{"compound": "BiSbTeSe2", "space_group": "R3m, rhombohedral", "method": "PBE0", "calculated VBM–CBM gap [eV]": 1.50, "experiment": "BiSbTeSe2 (alloy, R-3m): band gap = 0.26 eV (5 K, onset of infrared transmittance)"}
{"compound": "LaIr4Sn6", "space_group": "I-42m", "method": "r2SCAN meta-GGA", "absolute value of eQV_zz/h at the iridium nucleus [MHz]": 138, "highest Ir NQR frequency [MHz]": 72.6}
{"compound": "Pd6AuSb", "space_group": "P4/mmm, tetragonal", "system": "197Au Mössbauer resonance", "method": "r2SCAN meta-GGA", "Au Mössbauer ΔEQ [mm/s]": -0.08, "Au-site Vzz [×10²¹ V/m²]": -0.77, "asymmetry parameter of the electric field gradient at Au": 0.00}
{"compound": "La6Ir4Ag", "space_group": "Cmcm, orthorhombic", "method": "r2SCAN meta-GGA", "asymmetry parameter of the electric field gradient at Ag": 0.47}
{"compound": "Cu2CdSnSe2S2", "space_group": "C2, monoclinic", "method": "r2SCAN meta-GGA", "RMS atomic displacement (Cu, a axis, 298 K) [Å]": 0.140, "Cu rms displacement from equilibrium along b, ⟨u_b²⟩^(1/2), at 298 K [Å]": 0.137, "Cu c-axis RMS displacement at 298 K [Å]": 0.137, "RMS atomic displacement (Cd, a axis, 298 K) [Å]": 0.130, "Cd rms displacement from equilibrium along b, ⟨u_b²⟩^(1/2), at 298 K [Å]": 0.125, "Cd c-axis RMS displacement at 298 K [Å]": 0.125}
{"compound": "CaAu2ZnGa2", "space_group": "P-3m1, trigonal", "method": "r2SCAN meta-GGA", "Au-site Vzz [×10²¹ V/m²]": 13.7, "asymmetry parameter of the electric field gradient at Au": 0.00}
{"compound": "FePd14Au", "space_group": "Amm2, orthorhombic", "method": "r2SCAN+SOC", "Fe orbital magnetic moment (spin quantization axis along b) [Bohr magnetons]": 0.076, "orbital moment of Fe for c-axis magnetisation [Bohr magnetons]": 0.057}
{"compound": "Ni2IrTe6", "space_group": "P-31m", "system": "193Ir Mössbauer spectrum", "method": "r2SCAN+rVV10", "Ir Mössbauer ΔEQ [mm/s]": 1.35, "Ir-site Vzz [×10²¹ V/m²]": 8.75, "asymmetry parameter of the electric field gradient at Ir": 0.00}